AlLu2O6Sc (space group C2/m) by r²SCAN -> average electron effective mass 0.62 m_0
Cu3Ni2Pt (space group P-6m2) by GGA-PBEsol -> c33 341.3 GPa, c44 52.07 GPa, ν (Hill average) 0.330, isotropic aggregate VP 5.161 km s⁻¹, polycrystalline transverse sound velocity 2.598 km s⁻¹, elastic Debye temperature θD 380.1 K
antiperovskite AsMg3N, at p = 5 GPa by HSE -> lattice parameter a 4.131 angstrom, crystallographic density Dx 3.812 g cm⁻³, average nearest-neighbor distance 2.237 angstrom, shortest As–neighbor distance in the first coordination shell 2.921 angstrom, longest As bond length in the first coordination shell 2.921 angstrom, volumetric strain -4.701 %
AlB2GaIn2Sb6 (space group P1) by r²SCAN -> V/N 27 Å^3/atom
ClGaO (space group Pmmn) by GW (G0W0@r2SCAN) -> calculated VBM–CBM gap 6.2 eV
CdSe (space group P3221), with the lattice vectors of HgSe by r2SCAN+D3(BJ) -> max. Γ phonon freq. (computed cell) 189.4 cm^-1
BeZnS2 (space group P3m1), -3% uniaxial strain along [1-100] by rSCAN -> calculated lowest direct bandgap 3.590 eV
BaHLiO (space group P4/nmm) by GGA-PBEsol -> V/N 14 Å^3/atom
CaCl8Sr3 (space group Pm-3m) by rVV10 -> average electron effective mass 0.49 m_0
Ga2In2S3Se (space group R3m) by rVV10 (remark: without LO-TO splitting) -> maximum zone-center phonon frequency (no LO-TO splitting) 300 cm^-1
wolframite-type O4WZn by GGA-PBEsol -> E_f -2.0 eV/atom; vs experimental value: formation enthalpy = -293 kcal/mol (298 K)
Cd4HgTe5 (space group R3m) by PET-MAD-S 1.6 (machine-learned potential) -> E_f -0.5 eV/atom
AlAs2Ga2P (space group I-4m2), at p = 0.5 GPa by B3PW91 -> calculated lowest direct bandgap 2.512 eV
TiRh5 (space group Cmmm) by HSE -> lowest optical phonon frequency at Γ (imaginary shown as negative) 133.3 cm^-1
C2GeW4Zn (space group P-6m2) by GGA-PBEsol -> lowest optical phonon frequency at Γ (imaginary shown as negative) 58.69 cm^-1, phonon resistivity ρph perpendicular to c at T = 300 K 23.27 μΩ·cm, 300 K lattice-scattering resistivity along c 189.1 μΩ·cm, electron-phonon coupling constant λ 0.703, electron mean free path at 300 K 3.708 nm
In2Sb2SeSTe4 (space group Cm) by r2SCAN+D3(BJ) -> max. Γ phonon freq. (computed cell) 218.1 cm^-1, alloy formation enthalpy from the C2/m parent compounds InSbSeTe2 and InSbSTe2 3.467 meV/atom
BrSSb (space group C2/m), at p = 8 GPa by HSE06+D3 -> V/N 22 Å^3/atom; vs experimental value: BrSSb (Pnma) at ambient pressure: volume = 26.18 Å³/atom (diffraction)
Pt6SnTa (space group P4/mmm) by r²SCAN (remark: without LO-TO splitting) -> maximum zone-center phonon frequency (no LO-TO splitting) 174 cm^-1
PtS3Se3Sn2 (space group P3m1), under uniaxial strain of +1.2% in the [0001] direction by HISS -> calculated VBM–CBM gap 1.2 eV
PtSiTi (space group F-43m), +1% (110) biaxial strain by PET-MAD-S 1.6 (machine-learned potential) -> V/N 17 Å^3/atom
As3In7N3Sb (space group Imm2), under uniaxial strain of -2.4% in the [001] direction by GGA-PBEsol (remark: without LO-TO splitting) -> maximum zone-center phonon frequency (no LO-TO splitting) 489 cm^-1
AlBaPdSr (space group R3m) by GGA-PBEsol (remark: without LO-TO splitting) -> maximum zone-center phonon frequency (no LO-TO splitting) 269 cm^-1
GeSn3V4 (space group P-43m) by HSE (remark: not the ground state) -> V/N 30 Å^3/atom
Lu4S3Te3 (space group Pm) by HSE -> average distance from Te to its 3 nearest neighbors 2.984 angstrom, average distance from S to its 3 nearest neighbors 2.688 angstrom
B3CLu2 (space group Imm2) by r²SCAN -> E_f -0.7 eV/atom
LaNiPdAs2 (space group I-4m2), +1.5% biaxial strain in the (110) plane by GGA-PBEsol (remark: without LO-TO splitting) -> maximum zone-center phonon frequency (no LO-TO splitting) 231 cm^-1
RbAgGaF5 (space group Pmmm), on the lattice of RbKGaF5 by HSE06+BSE -> binding energy of the lowest Q = 0 exciton 2.982 eV
chalcopyrite AgAlSe2 (space group I-42d) by HSE -> V/N 25 Å^3/atom; vs experimental value: volume = 23.83 Å³/atom (diffraction)
B1 MgO, under uniaxial strain of -0.8% in the [110] direction by QSGW -> calculated lowest direct bandgap 9.024 eV; vs experimental value: unstrained MgO (Fm-3m): band gap = 8.0 eV (probably optical gap)
BaS3Sn (space group R-3c) by HSE -> V/N 25 Å^3/atom
Au2MgSc (space group P63/mmc) by vdW-DF (remark: doubtful: it includes the strain energy of another functional's geometry) -> E_f -0.7 eV/atom
CdPtW (space group P4/nmm), -3% (001) biaxial strain by r²SCAN -> lowest optical phonon frequency at Γ (imaginary shown as negative) 32.52 cm^-1